First-principles data

Ga2AlPAs2 [I-4m2, #119] was studied in GGA-PBEsol, where its lowest optical phonon at the zone centre (negative if imaginary) equals 78.69 cm⁻¹.

Within GGA-PBEsol, TaSiC2 [R3m] is found to have a volume of 12.1 Å³/atom.

Sn2GeSi [Cm, #8] was studied in SevenNet-l3i5 (machine-learned potential), where its volume equals 28.1 Å³/atom.

A (10-10) slab of NbMnGe [P-62m, #189] (slab thickness = 11.0 Å) was studied in DFT-LDA, where its work function equals 4.37 eV.

Within GGA-PBEsol, a (100) slab of Ti2CSi [Imm2, #44] (slab thickness = 7.3 Å) is found to have a mean distance to the nearest neighbour of 2.095 Å, a distance between the film's outermost nuclei of 6.292 Å and a shortest distance between two atoms of 1.899 Å.

P_C (site 2 of 2) in Zr5Al2C3 [C2/m, #12] (site fraction 1/9) was studied in GGA-PBEsol, where its density of states within about 0.4 eV of the Fermi level equals 0.377 states/eV per atom.

Sr2Ca2AsPBr2 [I4/mmm] was studied in HSE (remark: doubtful: it includes the strain energy of another functional's geometry), where its energy of mixing from SrCaAsBr and SrCaPBr in the P4/mmm structure equals -0.251 meV/atom.

Within PBE+D3(BJ), a nanosheet of niobium disulfide [R-3m, #166] (number of layers: 3) is found to have a mean distance to the nearest neighbour of 2.468 Å, a height between the outermost atoms of 15.01 Å and a mean spacing of the layers of 5.952 Å.

AgCd [R-3m, #166] was studied in GGA-PBEsol, where its volume equals 18.2 Å³/atom. When AgCd (Pm-3m) is measured, the volume is 18.46 Å³/atom (diffraction).

La2Ni8AlGa [P-6m2, #187] was studied in GGA-PBEsol, where its density of states within about 0.4 eV of the Fermi level equals 0.680 states/eV per atom, its shear modulus (Hill average) equals 61.21 GPa, its Young's modulus (Hill average) equals 160.4 GPa, its elastic constant C11 equals 206.1 GPa, its elastic constant C12 equals 103.9 GPa and its elastic constant C13 equals 94.40 GPa.

A (001) film of MoSi2 (about 8 Å thick, with As for the outermost Si) was studied in DFT-LDA, where its mean distance to the nearest neighbour equals 2.595 Å, its height between the outermost atoms equals 6.660 Å and its distance from a replaced site to the nearest atom of the rest of the film equals 2.651 Å.

A (11-20) slab of WSiC2 [R3m, #160] (slab thickness = 6.2 Å) was studied in GGA-PBE, where its mean distance to the nearest neighbour equals 1.884 Å, its distance between the film's outermost nuclei equals 4.898 Å and its shortest distance between two atoms equals 1.806 Å.

Within HSE, β-copper gallium oxide is found to have a calculated smallest direct gap of 1.306 eV. In the lab, it shows a band gap of 1.47 eV (powder, diffuse reflectance absorption edge).

A (11-20)-oriented film of InGaNAs (ca. 7 Å thick, in the ordered crystal's own setting) was studied in GGA-PBEsol, where its ionization energy equals 4.55 eV.

Within r²SCAN, O_i[0] in manganese(II) oxide [R-3m, #166] (+4.5% biaxial strain in the (0001) plane, 32-atom supercell) is found to have a net spin moment of the cell of 0.000 μB and a largest spin moment on one atom of 4.105 μB.

Within DFT-LDA, a nanosheet of WAsBr [P63mc, #186] (number of layers: 3) (remark: doubtful) is found to have a work function of 6.00 eV.

The (11-20) surface of InAlP2 [P3m1] (6.0 Å film) was studied in GGA-PBEsol, where its mean distance to the nearest neighbour equals 2.388 Å, its distance between the film's outermost nuclei equals 4.556 Å and its shortest distance between two atoms equals 2.318 Å.

AsPS3 [P21/c] was studied in HSE06@PBE, where its calculated band gap equals 2.48 eV.

Within GGA-PBE, a (100) slab of WGeSi [I4mm, #107] (slab thickness = 8.2 Å) is found to have a surface energy of 2.21 J/m2.

Within PBE+D3(BJ), a (100) slab of Ga2Al3As5 [I-4m2, #119] (slab thickness = 6.1 Å) is found to have an electron affinity of 4.80 eV.

Pd_Pt in PtNiAl2 [I4/mmm, #139] (site fraction 1/8) was studied in r2SCAN+SOC (remark: doubtful: it includes the strain energy of another functional's geometry), where its substitution energy equals 0.40 eV.

A (11-20) slab of sodium bismuth sulfide [R-3m, #166] (slab thickness = 16.1 Å) was studied in PBE+D3(BJ), where its ionization energy equals 4.78 eV.

Within DFT-LDA, ScAl5In2N8 [P2/m] is found to have a mean electron effective mass of 0.47 m_e.

Within GGA-PBEsol, FeNiB2 [Pmn21, #31] is found to have a volume of 7.7 Å³/atom.